## CaThV2O8 (I-4m2)
r2SCAN+U results
net moment: 0.00 μB per atom

## epsilon-Fe2O3
r2SCAN+U results
net moment: 0.00 μB per atom
experimental value: Fe2O3 (Pna21): saturation moment per atom 0.09378 μB (nanostructure, 5 K, SQUID magnetometry)

## Pb2SeS (R-3m)
hybrid DFT (HSE06) results
calculated band gap: 0.82 eV
experimental value: PbS0.5Se0.5 (alloy, Fm-3m): band gap 0.33 eV (300 K)

## Pd3H2 (R-3c), spin-orbit: if heavy
linear response in r2SCAN results
electron-phonon coupling λ: 0.42